Computed values

compound; symmetry; theory; heat of formation [eV per atom]; experiment
1T-titanium ditelluride; P-3m1, no. 164; PBE; -0.70; formation enthalpy -50.9 kcal/mol
brucite magnesium hydroxide; P-3m1, no. 164; rev-vdW-DF2; -1.82; formation enthalpy -924.3 kJ/mol (at 298 K)
ammonium chloride phase III; -; r²SCAN; -0.66; NH4Cl (β): formation enthalpy -315.39 kJ/mol, or -0.5448 eV/atom (298 K)
dicobalt silicide; Pnma, no. 62; HSEsol; -0.28; formation enthalpy -27.6 kcal/mol (298 K, listed as formation energy)
SrAuSi3; I4mm, no. 107; SCAN; -0.45; -
Heusler Co2FeSi; -; MS2; -0.37; formation enthalpy -154 kJ/mol (powder, 298 K, high-temperature direct synthesis calorimetry)
rock-salt RbBr; Fm-3m; r²SCAN; -1.98; formation enthalpy -2.017 eV/atom (298 K)
Ta2AlC MAX phase; P6_3/mmc, no. 194; PBE0; -0.67; -
1T-germanium diiodide; -; HSE06+D3; -0.32; formation enthalpy -77.83 kJ/mol, or -0.2689 eV/atom (powder, 298 K, solution calorimetry)
Ni2MnGa; Fm-3m, no. 225; optB86b-vdW; -0.28; formation enthalpy -119 kJ/mol, or -0.309 eV per atom (give or take 0.04, by high-temperature direct reaction calorimetry)
Pt2Al3; P-3m1, no. 164; HSE06; -1.15; formation enthalpy -475 kJ/mol, or -0.9846 eV/atom (quoted from the de Boer and Pretorius compilations)
CrAs; Pnma; AM05; -0.21; -
D022 TaPd3; -; LDA; -0.54; formation enthalpy -144.4 kJ/mol (direct synthesis calorimetry at 1473 K)
antifluorite Li2Te; Fm-3m; r²SCAN0; -1.28; formation enthalpy -85 kcal/mol (298 K)
Yb2Ti2O7; Fd-3m; r²SCAN, corrected for spin-orbit coupling; -3.46; -
In4Te3; Pnnm; r²SCAN0; -0.47; formation enthalpy -235.5 kJ/mol (powder, 298.15 K, bomb calorimetry of the reaction with Te to InTe)
MgNi3C; Pm-3m; revPBE; -0.12; -
wurtzite indium nitride; -; LAK; -0.15; formation enthalpy -4.6 kcal/mol (wurtzite, 298 K)
omeiite (OsAs2); Pnnm, no. 58; PBE+D3; -0.24; -
SrGeO3; Pm-3m; vdW-DF3-opt2; -2.42; -
yttrium disilicide; P6/mmm, no. 191; HSE06; -0.52; -
CsOs2O6; Fd-3m, no. 227; BLYP; -1.36; -
A15 Ti3Ir; Pm-3n; HSE06, corrected for spin-orbit coupling; -0.64; -
orpiment (arsenic trisulfide); -; r²SCAN0; -0.17; formation enthalpy -85.8 kJ/mol (α, orpiment, 298.15 K)